First-principles data

At the PBE level, TaNbO5 (Pmc21) (remark: doubtful) shows a CBM effective mass of 0.76 m_0.
At the PBEsol level, NaLiHfMoO6 (R3) shows a hole eff. mass (directional harmonic avg.) of 2.441 m_0.
According to optB88-vdW, ordered GeS0.75Se1.25 (C2) ((001)-plane biaxial strain: -2%) (remark: doubtful) has a hole eff. mass (directional harmonic avg.) of 1.413 m_0.
According to PET-OMAD-S (machine-learned potential), ordered Hg0.75Zn0.25Se (P3m1) has a G_Hill of 15.52 GPa, an E_VRH of 42.35 GPa, an elastic modulus C11 of 70.56 GPa, an elastic modulus C12 of 43.54 GPa, an elastic modulus C13 of 37.20 GPa and an elastic modulus C33 of 92.93 GPa.
At the PBE level, titanium nitride bromide (TiNBr) (Cmmm) (external pressure of 6 GPa) shows a DOS near EF (about ±0.2 eV) of 0.264 states/eV per atom.
According to PBE, orthorhombic molybdenum hemicarbide (under uniaxial strain of +3% in the [100] direction) has a longest center-to-vertex distance in the Mo coordination polyhedron of 2.126 angstrom and an average transverse strain of -0.972 %.
According to GLLB-SC, Al7Ga2P3As6 (Cm) (uniaxial ε_[100] = -4.5%, ε⊥ = 0) has a hole eff. mass (directional harmonic avg.) of 0.291 m_0.
At the WC level, Pb2SnTiO6 (Amm2) (-0.5% biaxial strain in the (001) plane) shows an atomic volume of 13.3 Å3/atom.
At the PBEsol level, RuCoSi2 (P21) (remark: doubtful: the average over energy may be far from the value at the Fermi level itself, and can even change the other way) shows a DOS near EF (about ±0.2 eV) of 0.598 states/eV per atom and a DOS spin polarization near EF of -12.57 %.
At the PBE level, TiSiC2 (P3m1) shows a lowest optical-branch frequency at the BZ center (negative for an imaginary mode) of 196.8 cm^-1.
At the PBEsol+D3(BJ) level, zinc blende gallium(III) antimonide (F-43m) shows an atomic volume of 27.6 Å3/atom.
According to PBEsol, defect chalcopyrite CdGa2Se4 (I-4) (-1% biaxial strain in the (001) plane) has a CBM effective mass of 0.13 m_0. In experiments on unstrained CdGa2Se4 (I-4), the electron mass is 0.14 m_e (single crystal, 13 K, analysis of measured exciton spectra).
According to PBEsol, Mo7Co (Cmmm) has an E_form of 0.09 eV/atom.
At the PBE level, Ti2W3 (Fmmm) ((010)-plane biaxial strain: -1.5%) shows an atomic volume of 15.9 Å3/atom.
At the PBEsol level, ordered Zr1.5Ti1.5C2 (P3m1) (remark: doubtful) shows a DOS near EF (about ±0.2 eV) of 0.252 states/eV per atom.
At the MACE-MPA-0+D3(BJ) (machine-learned potential) level, tin(IV) oxide (SnO2) (I-42d) shows an E_form of -1.49 eV/atom. When SnO2 (tetragonal, P42/mnm) is measured, the formation enthalpy is -580.7 kJ/mol (298 K).